Simulation summary

According to PBEsol, zinc-blende tantalum carbide has a V/N of 13.8 Å³/atom. In the lab, TaC (Fm-3m) shows a volume of 11.04 Å³/atom (diffraction). At the PBE level, TaMoIr3Co3 [Pm] shows a V/N of 13.5 Å³/atom. According to PBE, Cu3Au-type ZnPt3 has a V/N of 15.2 Å³/atom. As measured, it has a volume of 14.75 Å³/atom (diffraction). According to PBE, monoclinic tungsten trioxide [P21/c] (+4.5% biaxial strain in the (001) plane) has a V/N of 14.9 Å³/atom. In the lab, unstrained WO3 (P21/c) shows a volume of 13.22 Å³/atom (diffraction). At the r2SCAN level, AlGa2Sb3 [Pm] shows a V/N of 29.1 Å³/atom. At the rSCAN level, ordered Al0.5Ga0.5P [P-4m2] (-2.25% uniaxial strain along [110]) shows a V/N of 20.4 Å³/atom. At the LDA level, WReS2Te2 [P-6m2] shows a V/N of 19.8 Å³/atom. At the PBEsol level, wurtzite zinc sulfide [P63mc] shows a V/N of 19.4 Å³/atom. As measured, it has a volume of 19.81 Å³/atom (diffraction). At the PET-MAD-S 1.6 (machine-learned potential) level, SnTiO4 [Pnc2] (-1.6% uniaxial strain along [010]) shows a V/N of 11.1 Å³/atom. At the r2SCAN+rVV10 level, AsGaSe2Te [R3m] shows a V/N of 24.4 Å³/atom. According to PBE, Zn2GaNi [P4/mmm] has a V/N of 14.4 Å³/atom. According to LDA, zinc-blende AlAs [F-43m] has a V/N of 22.4 Å³/atom. When it is measured, the volume is 22.67 Å³/atom (diffraction). According to PET-OMAD-S (machine-learned potential), SnGeSiN4 [Pm] (+2% biaxial strain in the (001) plane) has a V/N of 13.3 Å³/atom. According to PBEsol, D019 SnV3 has a V/N of 15.0 Å³/atom. Experimentally, it has a volume of 15.99 Å³/atom (diffraction). According to PBE, In2Ga2P3Bi [Cm] has a V/N of 26.6 Å³/atom. According to CHGNet 0.3.0+D3(BJ) (machine-learned potential), berlinite (aluminum phosphate) has a V/N of 12.8 Å³/atom. As measured, it has a volume of 12.89 Å³/atom (diffraction).